rev-vdW-DF2 gives BaPd(IO₃)₄ (P1) a mean atomic volume of 16.2 Å³/atom. When it is measured, the volume is 16.60 Å³/atom (293 K, diffraction).
r2SCAN predicts that the Mn-Ga compound MnGa₄ (Im3̄m) has a mean atomic volume of 17.3 Å³/atom.